Computed values

orthorhombic tridymite (silicon dioxide) in C222₁ by HSE06@PBE -> calculated energy gap 7.4 eV; vs lab value: SiO2 (amorphous, fused silica): band gap = 8.7 eV
ZrSiO4 in P21/c by PBEsol -> cell volume per atom 10 Å3/atom; vs lab value: ZrSiO4 (I41/amd): volume = 10.93 Å³/atom (diffraction)